DFT results

We ran PBEsol on tetragonal PbTiO3 (space group P4mm, no. 99) (under an applied pressure of 12 GPa) and found that its volume is 11 Å³ per atom. Experiment gives PbTiO3 (P4mm) at ambient pressure a volume of 12.68 Å³/atom (298 K, diffraction).
We ran PET-MAD-S 1.6 (machine-learned potential) on rhombohedral MgSiO3 (space group R-3c, no. 167) (remark: without LO-TO splitting) and found that its highest zone-center phonon is 1078 cm⁻¹. In the lab, MgSiO3 (R-3) shows a highest zone-centre phonon of 802 cm⁻¹ (powder, 293 K, Raman spectroscopy).
We ran PBEsol on NaCl and found that its lattice constant a is 5.604 Å, its density is 2.206 g/cm³, its mean distance to the nearest neighbour is 2.802 Å and its mean distance from Cl to its 6 nearest neighbours is 2.802 Å. When it is measured, a = 5.64 Å (halite) and the density is 2.2 g/cm³ (halite).
We ran PET-OMAD-S (machine-learned potential) on tetragonal HfTaC2 (space group P4/mmm, no. 123) and found that its shear modulus (Hill average) is 167.8 GPa, its Young's modulus (Hill average) is 416.5 GPa, its highest zone-centre vibration of the computed cell is 631.7 cm⁻¹, its energy of mixing from TaC and HfC in the Fm-3m structure is -39.30 meV/atom, its Poisson's ratio (Hill average) is 0.241 and its longitudinal speed of sound in a polycrystal is 5.960 km/s. When HfTaC2 (alloy, Fm-3m) is measured, the Young's modulus is 523.8 GPa.
We ran PBEsol on hcp Ag (space group P63/mmc) (at 4.5 GPa) and found that its lattice constant a is 2.819 Å, its lattice constant c is 4.681 Å, its density is 11.12 g/cm³, its mean distance to the nearest neighbour is 2.819 Å, its shortest distance from Ag to its first shell of neighbours is 2.819 Å and its longest distance from Ag to its first shell of neighbours is 2.851 Å. As measured, Ag (Fm-3m) at ambient pressure has a density of 10.5 g/cm³ (bulk). As measured, Ag (P63/mmc) at ambient pressure has a = 2.93, c = 4.79 Å (diffraction).
We ran PBEsol on tetragonal rutile SnO2 (ε_biax = -1.5% in the (001) plane) and found that its electron effective mass is 0.18 electron masses. Experimentally, unstrained SnO2 (P42/mnm) has an electron mass of 0.3 m_e (density-of-states).
We ran PBEsol on trigonal CaAlSiH (space group P3m1, no. 156) (remark: doubtful: the gap is so narrow that the bands may be crossed or inverted) and found that its computed band gap is 0.1 eV.
When beta-cristobalite SiO2 (space group I-42d, no. 122) is calculated with PBEsol, the lowest optical phonon at the zone centre (negative if imaginary) is 125.1 cm⁻¹.